Computed values

Q: What does PBE+D3(BJ) give for 2H-tantalum disulfide?
A: The volume per atom is 18.9 Å³ per atom.
In the lab, it shows a volume of 19.18 Å³/atom (diffraction).

Q: What does Stillinger-Weber (force field) give for Cd3ZnS4 in P-43m?
A: The volume per atom is 23.5 Å³ per atom.

Q: What does r²SCAN give for monoclinic ordered ThAsSe<sub>0.5</sub>S<sub>0.5</sub> in P2<sub>1</sub>/m, #11 (under an applied pressure of 3 GPa)?
A: The volume per atom is 22.8 Å³ per atom.

Task: estimate the GFN1-xTB (tight binding) result for rocksalt silver chloride ((001) biaxial strain, ε = +1%).
Answer: volume per atom 22.0 Å³ per atom
Measurements on unstrained AgCl (Fm-3m) find a volume of 21.33 Å³/atom (diffraction).

Q: What does vdW-DF-C09 give for tetragonal TaRu<sub>2</sub>Al in P4/mmm, #123?
A: The volume per atom is 14.5 Å³ per atom.

Q: What does r²SCAN give for tetragonal ThPt<sub>2</sub>Ge<sub>2</sub> in P4/nmm, #129 ((001) biaxial strain, ε = +1%)?
A: The volume per atom is 19.2 Å³ per atom.

Q: What does SevenNet-l3i5 (machine-learned potential) give for tetragonal PbAuOF in P4/nmm, #129?
A: The volume per atom is 16.3 Å³ per atom.

Task: estimate the GFN1-xTB (tight binding) result for hexagonal tungsten disulfide (WS<sub>2</sub>) in P6<sub>3</sub>/mmc, #194 ((0001) biaxial strain, ε = +2%).
Answer: volume per atom 17.6 Å³ per atom
In experiments on unstrained WS2 (P63/mmc), the volume is 17.68 Å³/atom (diffraction).

Q: What does r²SCAN give for L12 NbRu<sub>3</sub> ((001) biaxial strain, ε = -0.8%)?
A: The volume per atom is 14.4 Å³ per atom.

Q: What does PBE give for triclinic Nb<sub>4</sub>O<sub>5</sub>S<sub>5</sub> in P-1, #2?
A: The volume per atom is 23.7 Å³ per atom.

Q: What does PW91 give for bcc sodium (under an applied pressure of 4 GPa)?
A: The volume per atom is 27.4 Å³ per atom.
Measurements on Na (Im-3m) at ambient pressure find a volume of 39.49 Å³/atom (293 K, diffraction).

Q: What does PBE give for tetragonal Mo<sub>2</sub>Pt<sub>2</sub>Cu in I4mm, #107?
A: The volume per atom is 14.8 Å³ per atom.

Q: What does PBE give for monoclinic Pb<sub>6</sub>OTe<sub>5</sub> in C2/m, #12 ((001) biaxial strain, ε = +2.4%)?
A: The volume per atom is 34.3 Å³ per atom.

Q: What does GFN1-xTB (tight binding) give for trigonal ordered MoS<sub>1.25</sub>Se<sub>0.75</sub> in P3m1, #156 ((0001) biaxial strain, ε = -1.2%) (remark: doubtful: it relaxed to a cell whose proportions differ from the given one's by over 8%)?
A: The volume per atom is 18.4 Å³ per atom.

Task: estimate the non-SCC DFTB (tight binding) result for SiO2 in Cc (at 4 GPa).
Answer: volume per atom 12.2 Å³ per atom
Measurements on SiO2 (Cc) at ambient pressure find a volume of 14.74 Å³/atom (diffraction).

Q: What does PBE give for cubic silicon nitride?
A: The volume per atom is 8.4 Å³ per atom.
In experiments on Si3N4 (P63/m), the volume is 10.39 Å³/atom (200 K, diffraction).

Q: What does PBEsol give for trigonal Cu<sub>5</sub>FeSe<sub>6</sub> in P3m1, #156 ((0001) biaxial strain, ε = +1.5%)?
A: The volume per atom is 19.1 Å³ per atom.

Task: estimate the PBE result for tetragonal ordered Cd<sub>0.5</sub>Mg<sub>0.375</sub>Zn<sub>0.125</sub>Te in I-4m2, #119 (under an applied pressure of 1.5 GPa).
Answer: volume per atom 34.0 Å³ per atom

Q: What does SevenNet-l3i5 (machine-learned potential) give for tetragonal Pt<sub>5</sub>HgP in P4/mmm, #123 ((001) biaxial strain, ε = +2.4%)?
A: The volume per atom is 16.7 Å³ per atom.

Q: What does PET-OMAD-S (machine-learned potential) give for trigonal ordered In<sub>0.75</sub>Ga<sub>0.25</sub>N in P3m1, #156?
A: The volume per atom is 14.5 Å³ per atom.

Task: estimate the PBE+D3(BJ) result for orthorhombic gallium antimonide (GaSb) in Cmcm, #63.
Answer: volume per atom 23.4 Å³ per atom

Task: estimate the PBE result for rhombohedral MgY<sub>4</sub>ScFe<sub>2</sub> in R-3m, #166.
Answer: volume per atom 23.7 Å³ per atom

Q: What does PBEsol give for rocksalt calcium telluride?
A: The volume per atom is 31.2 Å³ per atom.
Experiment gives it a volume of 31.93 Å³/atom (diffraction).

Task: estimate the PET-MAD-S 1.6 (machine-learned potential) result for trigonal GaAlInP<sub>3</sub> in P3m1, #156.
Answer: volume per atom 22.1 Å³ per atom